Calculated properties

At the r2SCAN+U shifted to the HSE06 gap level, SrVF$_{6}$ (P$\bar{1}$, no. 2) shows a refractive index at long wavelengths of 1.61, an electronic permittivity of 2.60, a refractive index at 589 nm of 1.63, a birefringence at long wavelengths of 0.061, a birefringence at 589 nm of 0.065 and a Abbe number of 42.

At the r2SCAN shifted to the HSE06 gap level, GaAlS$_{3}$ (Cc, no. 9) shows a refractive index at long wavelengths of 2.24, an electronic permittivity of 5.02, a refractive index at 589 nm of 2.33, a birefringence at long wavelengths of 0.028, a birefringence at 589 nm of 0.029 and a Abbe number of 19.

At the r2SCAN+rVV10 shifted to the HSE06 gap level, Fr$_{3}$HI$_{2}$ (P$\bar{3}$m1, no. 164) shows a refractive index at long wavelengths of 1.75, an electronic permittivity of 3.05, a refractive index at 589 nm of 1.79, a birefringence at long wavelengths of 0.021, a birefringence at 589 nm of 0.024 and a Abbe number of 22.

According to r2SCAN shifted to the HSE06 gap, Hf$_{3}$O$_{3}$N$_{2}$ (Cmcm, no. 63) has a refractive index at long wavelengths of 2.19, an electronic permittivity of 4.78, a refractive index at 589 nm of 2.25, a birefringence at long wavelengths of 0.134, a birefringence at 589 nm of 0.159 and a Abbe number of 29.

According to r2SCAN shifted to the HSE06 gap, Ca$_{2}$P$_{2}$Se$_{6}$ (P2$_{1}$/c, no. 14) has a refractive index at long wavelengths of 2.50, an electronic permittivity of 6.27, a refractive index at 589 nm of 2.67, a birefringence at long wavelengths of 0.081, a birefringence at 589 nm of 0.093 and a Abbe number of 12.

According to r2SCAN+rVV10 shifted to the HSE06 gap, monoclinic TlGaSe$_{2}$ has a refractive index at long wavelengths of 2.75, an electronic permittivity of 7.56, a refractive index at 589 nm of 3.07, a birefringence at long wavelengths of 0.126, a birefringence at 589 nm of 0.239 and an onset of direct absorption at 1 per μm of 2.24 eV. As measured, TlGaSe2 (C2/c) has a refractive index of 2.9 (single crystal, at 633 nm, light polarisation listed as parallel, [001] acoustic wave) and an electronic permittivity of 7.84 (in the basal plane, 300 K, Wemple-DiDomenico fit to the visible and near-infrared index).

According to r2SCAN shifted to the HSE06 gap, Rb$_{2}$ZnSn (Cmcm, no. 63) has a refractive index at long wavelengths of 3.04, an electronic permittivity of 9.23, a refractive index at 589 nm of 4.27, a birefringence at long wavelengths of 0.600, a birefringence at 589 nm of 1.666 and an onset of direct absorption at 1 per μm of 1.02 eV.

At the r2SCAN+U shifted to the HSE06 gap level, Ba$_{4}$FeRh$_{2}$O$_{9}$ (P321, no. 150) shows a refractive index at long wavelengths of 2.34, an electronic permittivity of 5.47, a refractive index at 589 nm of 2.28, a birefringence at long wavelengths of 0.551, a birefringence at 589 nm of 0.869 and an onset of direct absorption at 1 per μm of 1.53 eV.

According to r2SCAN shifted to the HSE06 gap, KTlGeO$_{4}$ (P2$_{1}$/m, no. 11) has a refractive index at long wavelengths of 1.87, an electronic permittivity of 3.50, a refractive index at 589 nm of 1.95, a birefringence at long wavelengths of 0.125, a birefringence at 589 nm of 0.144 and an onset of direct absorption at 1 per μm of 2.70 eV.

At the r2SCAN+rVV10 shifted to the HSE06 gap level, ordered TlTe$_{0.5}$S$_{1.5}$ (Pnma, no. 62) shows a refractive index at long wavelengths of 3.04, an electronic permittivity of 9.25, a refractive index at 589 nm of 3.73, a birefringence at long wavelengths of 0.292, a birefringence at 589 nm of 0.466 and an onset of direct absorption at 1 per μm of 1.96 eV.

At the r2SCAN+rVV10 shifted to the HSE06 gap level, Fr$_{2}$B$_{2}$S$_{5}$ (Cmcm, no. 63) shows a refractive index at long wavelengths of 1.92, an electronic permittivity of 3.68, a refractive index at 589 nm of 1.98, a birefringence at long wavelengths of 0.395, a birefringence at 589 nm of 0.461 and a Abbe number of 19.

At the r2SCAN+rVV10 shifted to the HSE06 gap level, AgTcBr5 (C2/c) shows a refractive index at long wavelengths of 2.50, an electronic permittivity of 6.26, a refractive index at 589 nm of 3.15, a birefringence at long wavelengths of 0.136, a birefringence at 589 nm of 0.273 and an onset of direct absorption at 1 per μm of 1.54 eV.

At the r2SCAN+rVV10 shifted to the HSE06 gap level, C26H18Br2N2Ni (P-1) shows a refractive index at long wavelengths of 1.85, an electronic permittivity of 3.44, a refractive index at 589 nm of 1.91, a birefringence at long wavelengths of 0.318, a birefringence at 589 nm of 0.346 and a Abbe number of 20.

According to r2SCAN+rVV10 shifted to the HSE06 gap, RbK2Tl2Cl5 (Immm) has a refractive index at long wavelengths of 1.78, an electronic permittivity of 3.17, a refractive index at 589 nm of 1.83, a birefringence at long wavelengths of 0.025, a birefringence at 589 nm of 0.033 and a Abbe number of 23.

According to r2SCAN shifted to the HSE06 gap, SrZrO$_{3}$ (C2/m, no. 12) has a refractive index at long wavelengths of 1.90, an electronic permittivity of 3.63, a refractive index at 589 nm of 1.94, a birefringence at long wavelengths of 0.047, a birefringence at 589 nm of 0.052 and a Abbe number of 40.

According to r2SCAN shifted to the HSE06 gap, Ca$_{6}$Si$_{3}$O$_{11}$(OH)$_{2}$ (P$\bar{1}$, no. 2) has a refractive index at long wavelengths of 1.66, an electronic permittivity of 2.76, a refractive index at 589 nm of 1.68, a birefringence at long wavelengths of 0.013, a birefringence at 589 nm of 0.014 and a Abbe number of 63. Measurements on it find a refractive index of 1.661 (dellaite, at 589 nm, triclinic).

According to r2SCAN shifted to the HSE06 gap, Ba(BF$_{4}$)(PF$_{6}$) (P$\bar{6}$2m, no. 189) has a refractive index at long wavelengths of 1.36, an electronic permittivity of 1.85, a refractive index at 589 nm of 1.36, a birefringence at long wavelengths of 0.000, a birefringence at 589 nm of 0.000 and a Abbe number of 130.

At the r2SCAN+U shifted to the HSE06 gap level, TlFe(AsO$_{4}$)$_{2}$ (I$\bar{4}$m2, no. 119) shows a refractive index at long wavelengths of 2.06, an electronic permittivity of 4.25, a refractive index at 589 nm of 2.14, a birefringence at long wavelengths of 0.108, a birefringence at 589 nm of 0.112 and a Abbe number of 16.

According to r2SCAN shifted to the HSE06 gap, CdGaAlS4 (I-4) has a refractive index at long wavelengths of 2.23, an electronic permittivity of 4.99, a refractive index at 589 nm of 2.32, a birefringence at long wavelengths of 0.026, a birefringence at 589 nm of 0.026 and a Abbe number of 19.

According to r2SCAN+rVV10 shifted to the HSE06 gap, CuGaI2Br2 (P1) has a refractive index at long wavelengths of 2.07, an electronic permittivity of 4.29, a refractive index at 589 nm of 2.16, a birefringence at long wavelengths of 0.084, a birefringence at 589 nm of 0.108 and a Abbe number of 15.

According to r2SCAN+rVV10 shifted to the HSE06 gap, P$_{2}$Se (P2$_{1}$/m, no. 11) has a refractive index at long wavelengths of 4.22, an electronic permittivity of 17.8, a refractive index at 589 nm of 3.66, a birefringence at long wavelengths of 1.611, a birefringence at 589 nm of 1.090 and an onset of direct absorption at 1 per μm of 0.92 eV.

At the r2SCAN+U shifted to the HSE06 gap level, Sr2MnWO6 (P21/c) shows a refractive index at long wavelengths of 2.11, an electronic permittivity of 4.45, a refractive index at 589 nm of 2.19, a birefringence at long wavelengths of 0.006, a birefringence at 589 nm of 0.006 and a Abbe number of 17.

According to r2SCAN+rVV10 shifted to the HSE06 gap, Na$_{2}$TlYBr$_{6}$ (R3, no. 146) has a refractive index at long wavelengths of 1.85, an electronic permittivity of 3.41, a refractive index at 589 nm of 1.90, a birefringence at long wavelengths of 0.012, a birefringence at 589 nm of 0.012 and a Abbe number of 24.

According to r2SCAN+rVV10 shifted to the HSE06 gap, Cs$_{2}$ZnSe$_{2}$ (Ibam, no. 72) has a refractive index at long wavelengths of 2.09, an electronic permittivity of 4.35, a refractive index at 589 nm of 2.18, a birefringence at long wavelengths of 0.090, a birefringence at 589 nm of 0.105 and a Abbe number of 14.